Computed values

## CsKTl2F4 in P2/m
DFT-r2SCAN results
shortest K–F distance: 2.75 Å
shortest Tl–F distance: 2.75 Å
shortest Cs–F distance: 2.88 Å

## FePd5Zn4 in P4/mmm
DFT-r2SCAN results
bulk modulus B0: 157 GPa

## Na2HoErS4 in P2/m
DFT-r2SCAN results
shortest Er–S distance: 2.72 Å
shortest Ho–S distance: 2.73 Å
shortest Na–S distance: 2.90 Å

## Ho2NdLi3Te6 in C2/m, monoclinic
DFT-HSE06 results
remark: 4f levels left out
calculated band gap Eg: 1.47 eV

## RhKO2 in P6_3/mmc, hexagonal
DFT-r2SCAN results
shortest Rh–O distance: 2.08 Å
shortest K–O distance: 2.63 Å

## Y8CAs3S3 in R-3m, rhombohedral
DFT-r2SCAN results
ε2^inter(0.5 eV): 35
ε2^inter(0.75 eV): 13
ε2^inter(1 eV): 5.1
ε2^inter(1.25 eV): 5.0
ε2^inter(1.5 eV): 4.8
ε2^inter(2 eV): 3.1

## Mg2HfFeRh4 in P4/mmm
DFT-r2SCAN results
μ_Hf: -0.10 μ_B
μ_Fe: 3.48 μ_B
μ_Rh: 0.34 μ_B

## silver metaniobate (AgNbO3) in Pm-3m, cubic
DFT-HSE06 results
calculated min. direct gap: 3.02 eV
calculated electronic band gap Eg with SOC included: 2.70 eV
lab value: AgNbO3 (Pbcm): optical gap = 2.8 eV (roughly, at an unstated temperature, by optical absorption, on a polycrystal); AgNbO3 (phase not stated): band gap = 2.86 eV

## InAuPd4 in C2/m, monoclinic
DFT-r2SCAN results
ωp: 6.00 eV
root-mean-square Fermi velocity: 7.59 ×10⁵ m/s
resistivity–mean free path product (ρλ): 10.7 ×10⁻¹⁶ Ω m²
minimum plasma frequency: 5.79 eV
ωp,max: 6.17 eV
electrical resistivity times electron mean free path (ρ·λ) for transport along the best axis: 10.3 ×10⁻¹⁶ Ω m²

## ZnSr in P6_3/mmc, hexagonal
r2SCAN+rVV10 results
maximum ρλ over the transport axes: 27.2 ×10⁻¹⁶ Ω m²
transport spin polarization: 17 %

## ReTl2RbF8 in P2/m, monoclinic
DFT-r2SCAN results
conduction-band effective mass: 47.00 m₀

## Cs2SrCu2Cl6 in C2/m
r2SCAN+rVV10 results
average Bader volume of Cs: 39.4 Å3
average Bader volume of Sr: 18.2 Å3
average Bader volume of Cu: 15.2 Å3
average Bader volume of Cl: 33.4 Å3